DFT results

PBEsol predicts that a silicon dopant on an aluminum site (6-fold site) in Y3Pd2Al7 (space group R-3m) (dopant: Si, 3.57%) has an electronic density of states near the Fermi level (within about 0.4 eV) of 0.485 states/eV per atom.
HSE06 predicts that a sulfur dopant on an astatine site in Ca2SbAt (space group R-3m) (1 out of 7) (remark: doubtful: it includes the strain energy of another functional's geometry) has a substitution energy of 0.91 eV.
r²SCAN+SOC gives Np (space group Pnma) an electronic density of states near the Fermi level (within about 0.2 eV) of 2.236 states/eV per atom.
PET-OMAD-S (machine-learned potential) gives a titanium dopant on a scandium site (7-fold site) in Sc4Ir3 (space group R-3m) (1 out of 16) a substitution energy of 0.18 eV.
r2SCAN predicts that a (110)-cut slab of MnPtCuAl (~11 Å thick) has a work function φ of 4.61 eV.
PBEsol predicts that W6Nb5MoPt4 (space group I-42m) has an electronic density of states near the Fermi level (within about 0.4 eV) of 1.003 states/eV per atom.
PET-OMat-S (machine-learned potential) gives Sc3NiAl3Si2 (space group P-62m) a volume of 16.7 Å³ per atom.
r²SCAN+rVV10 gives the TiIrGe (010) surface (space group Pnma) (7.9 Å thin film) an ionization potential (IP) of 4.61 eV.
PET-OMat-S (machine-learned potential) predicts that IrPdSi2 (space group P21/m) has a wavenumber of the lowest-lying optical phonon at the Brillouin zone centre (negative if imaginary) of 82.59 cm^-1.
HSE06 predicts that RbTlIn2I4 (space group P2/m) (remark: doubtful) has a directionally averaged hole effective mass (harmonic mean) of 0.370 m_0.
PBEsol predicts that the SrSbO2Cl (100) surface (space group Cmcm) (8.5 Å thin film) has an EA of 4.12 eV.
SCAN predicts that LuScB2O6 (space group R-3) (remark: doubtful: it includes the strain energy of another functional's geometry) has a ΔE_mix vs. R-3c LuBO3 and R-3c ScBO3 of -2.036 meV per atom.
BEEF-vdW predicts that Ca2AlGa3B4O14 (space group R3) has an effective mass of electrons of 0.64 m_0.
r2SCAN gives ordered Zn0.5Cd2.5BPO7 (space group P1) a mean interatomic distance between cadmium and its 4 nearest neighbouring atoms of 2.257 Å.
r2SCAN gives a neutral silver antisite on the platinum site (6-fold site) in Pt7Ag6 (space group R-3m) (52-site supercell) an electronic density of states near the Fermi level (within about 0.4 eV) of 0.480 states/eV per atom.
As measured, AgAlS2 (I-42d) has a volume of 20.80 Å³/atom (diffraction). PET-OMat-S (machine-learned potential) predicts that chalcopyrite silver aluminum sulfide has a volume of 21.6 Å³ per atom.
PBEsol predicts that the La2PtSe (11-20) surface (space group R-3m) (12.4 Å thin film) has an E_surf of 1.00 J/m2.
HSE06 gives a neutral carbon monovacancy (next to 6 Hf) in TiHf2NbC4 (space group R3m) (32-site supercell) an electronic density of states near the Fermi level (within about 0.4 eV) of 0.188 states/eV per atom.
HSE12s gives Si substituting for Ga in AuGa2Se4 (space group P-42m) (1 in 8) an electronic density of states near the Fermi level (within about 0.4 eV) of 0.375 states/eV per atom.
mBEEF predicts that the NaAuI3 (010) surface (space group C2/m) (8.1 Å thin film) has a calculated band gap of 1.38 eV.
r²SCAN+D3(BJ) predicts that Cu2VS4 (space group P-42m) has a volume of 20.2 Å³ per atom.
r²SCAN+D3(BJ) gives Sb substituting for S (site 2 of 4) in Ta2WMoS8 (space group P-6m2) (12.5% Sb) an electronic density of states near the Fermi level (within about 0.4 eV) of 0.469 states/eV per atom.
LDA predicts that a tin dopant on an indium site in InGa5S6 (space group P3m1) (1 out of 4) (remark: doubtful) has a cell spin magnetic moment of 0.324 μB and a highest spin magnetic moment among all atomic sites of 0.092 μB.
SCAN0 predicts that CuAgCdGeS2Se2 (space group C2) (remark: doubtful: it includes the strain energy of another functional's geometry) has a ΔE_mix vs. Fmm2 Cu2CdGeS2Se2 and Fmm2 Ag2CdGeS2Se2 of 2.121 meV per atom.